1. ZrCoLu2O6 in Fm-3m, with the lattice vectors of La2CoZrO6: DFT (PBE) density of states within about 0.2 eV of the Fermi energy 0.542 states/eV per atom, spin polarization ratio near the Fermi energy -77.86 %, largest atomic spin magnetic moment 2.498 μ_B
2. TaZrSe4 in P2/m, on the lattice of TaPtSe4: PBE+D3(BJ) density of states within about 0.2 eV of the Fermi energy 0.400 states/eV per atom
3. Al4NiCoPt2 in P4/mmm: DFT (r2SCAN) density of states within about 0.2 eV of the Fermi energy 0.385 states/eV per atom
4. PbSnNb2O6 in P4/mmm, +0.8% biaxial strain in the (100) plane: DFT (PBEsol) density of states within about 0.2 eV of the Fermi energy 0.416 states/eV per atom, average in-plane normal stress (+ tensile, − compressive) 3.027 GPa
5. ordered Si0.5Sn0.5 in Cm, (001) in-plane biaxial strain of +0.75%: DFT (LDA) density of states within about 0.2 eV of the Fermi energy 0.058 states/eV per atom
6. WZrS4 in P2/m: rVV10 density of states within about 0.2 eV of the Fermi energy 0.586 states/eV per atom
7. MnLaSbO in P4/nmm: DFT (LDA) (remark: not the ground state) density of states within about 0.2 eV of the Fermi energy 0.838 states/eV per atom, spin polarization ratio near the Fermi energy -1.31 %, largest atomic spin magnetic moment 3.080 μ_B [expt.: ordered moment 3.45 μB (for Mn, 1.5 K, neutron powder diffraction)]
8. In2RuLi in Fm-3m, (110) plane strained biaxially by +4.5%, remaining dimensions unchanged: WC density of states within about 0.2 eV of the Fermi energy 0.541 states/eV per atom, average Fermi velocity 5.979 10⁵ m/s
9. Ge3Si2C in Imm2, at p = 15 GPa: PBE+D3(BJ) density of states within about 0.2 eV of the Fermi energy 0.113 states/eV per atom
10. C15 Fe2Sc: DFT (PBEsol) density of states within about 0.2 eV of the Fermi energy 0.716 states/eV per atom, spin polarization ratio near the Fermi energy 16.92 %, VRH shear modulus G 72.65 GPa, VRH-averaged elastic modulus E 188.7 GPa, C11 233.9 GPa, C12 117.5 GPa
11. Co3Pt2Fe3 in P-4m2, (001) in-plane biaxial strain of -1%: DFT (PBEsol) density of states within about 0.2 eV of the Fermi energy 0.974 states/eV per atom, spin polarization ratio near the Fermi energy -55.70 %, largest atomic spin magnetic moment 2.695 μ_B
12. Pt2S3Se in P3m1: PBE+D3(BJ) (remark: doubtful) density of states within about 0.2 eV of the Fermi energy 0.101 states/eV per atom
13. MnTaB2 in Amm2, (010) in-plane biaxial strain of +0.75%: vdW-DF-C09 density of states within about 0.2 eV of the Fermi energy 0.554 states/eV per atom, average Fermi velocity 3.041 10⁵ m/s, spin polarization ratio near the Fermi energy 35.48 %, largest atomic spin magnetic moment 1.644 μ_B
14. InGa2BSb4 in P3m1: DFT (r2SCAN) (remark: doubtful) density of states within about 0.2 eV of the Fermi energy 0.075 states/eV per atom
15. NiPd2Co2 in R3m: DFT (PBEsol) density of states within about 0.2 eV of the Fermi energy 1.184 states/eV per atom, spin polarization ratio near the Fermi energy -60.50 %, largest atomic spin magnetic moment 1.784 μ_B
16. FeLiP in P4/nmm, +3% uniaxial deformation along [001]: DFT (LDA) density of states within about 0.2 eV of the Fermi energy 0.515 states/eV per atom, E_strain 3.578 meV per atom, uniaxial stress σ (positive in tension) 3.117 GPa
17. MoTaN2 in P-3m1, (10-10) in-plane biaxial strain of -1.6%: DFT (PBEsol) density of states within about 0.2 eV of the Fermi energy 0.375 states/eV per atom, average Fermi velocity 6.242 10⁵ m/s, E_strain 12.96 meV per atom, average in-plane normal stress (+ tensile, − compressive) -12.22 GPa
18. ordered Hf0.5Zr0.5Se2, sheet, with the lattice vectors of HfZrS4: WC density of states within about 0.2 eV of the Fermi energy 0.125 states/eV per atom
19. Ni2Pd3MnFe2 in Pmmm: DFT (PBEsol) (remark: not the ground state) density of states within about 0.2 eV of the Fermi energy 0.940 states/eV per atom, spin polarization ratio near the Fermi energy -3.93 %, largest atomic spin magnetic moment 2.787 μ_B
20. Co3Ni3Cd2C2 in Pmmm: DFT (LDA) density of states within about 0.2 eV of the Fermi energy 0.619 states/eV per atom
21. Ga (gallium) in Cmcm: DFT (PBEsol) density of states within about 0.2 eV of the Fermi energy 0.354 states/eV per atom
22. NbTa2Se2Te4 in Cm, +0.75% uniaxial deformation along [001]: DFT (LDA) density of states within about 0.2 eV of the Fermi energy 0.346 states/eV per atom
23. VWS4 in P-6m2, with the lattice vectors of WMoS4: DFT (PBEsol) density of states within about 0.2 eV of the Fermi energy 0.327 states/eV per atom, spin polarization ratio near the Fermi energy -30.35 %, largest atomic spin magnetic moment 0.781 μ_B
24. δ′-NbN in P63/mmc, at 5 GPa: DFT (PBE) density of states within about 0.2 eV of the Fermi energy 0.201 states/eV per atom, average Fermi velocity 4.604 10⁵ m/s, Drude ħω_p (rms average over x, y and z) 3.364 eV, ħω_p,ab 3.135 eV, free-carrier plasma energy in the c direction 3.781 eV, ⟨ρλ⟩ (orientational average) 21.50 10⁻¹⁶ Ω m² [expt.: NbN (Fm-3m): plasma energy 9.15 eV (film, Drude-Lorentz fit to a published dielectric function), plasma energy 8.89 eV (film, Drude-Lorentz fit to a published dielectric function), plasma energy 7.17 eV (film, 295 K, Drude-Lorentz fit to published optical spectra)]
25. Cu2YBaO5 in P4/mmm, (001) in-plane biaxial strain of -0.75%: DFT (PBE) density of states within about 0.2 eV of the Fermi energy 0.493 states/eV per atom, average in-plane normal stress (+ tensile, − compressive) -2.412 GPa
26. MoTi in Cmmm, -0.5% uniaxial deformation along [010]: SCAN density of states within about 0.2 eV of the Fermi energy 1.155 states/eV per atom, average Fermi velocity 4.474 10⁵ m/s
27. Ru3Ge2 in P-6m2: DFT (r2SCAN) (remark: doubtful: the average over energy may be far from the value at the Fermi level itself, and can even change the other way) density of states within about 0.2 eV of the Fermi energy 1.098 states/eV per atom
28. SnGeSi in P-3m1, -2.25% uniaxial deformation along [11-20]: DFT (PBEsol) density of states within about 0.2 eV of the Fermi energy 0.069 states/eV per atom
29. WHfN2 in P-6m2, -1.5% uniaxial deformation along [1-100]: DFT (PBEsol) density of states within about 0.2 eV of the Fermi energy 0.391 states/eV per atom, E_strain 2.158 meV per atom, uniaxial stress σ (positive in tension) -3.921 GPa
30. YNiCu in Imma: DFT (LDA) density of states within about 0.2 eV of the Fermi energy 0.708 states/eV per atom
31. PbGe5C2 in P3m1, at p = 4 GPa: DFT (PBEsol) (remark: doubtful: the k-mesh, or the interpolation on it, may be too coarse) density of states within about 0.2 eV of the Fermi energy 0.232 states/eV per atom
32. Pt3MgN3F3 in Pm, (001) in-plane biaxial strain of -1%: DFT (PBE) density of states within about 0.2 eV of the Fermi energy 0.329 states/eV per atom, E_strain 3.365 meV per atom, average in-plane normal stress (+ tensile, − compressive) -3.514 GPa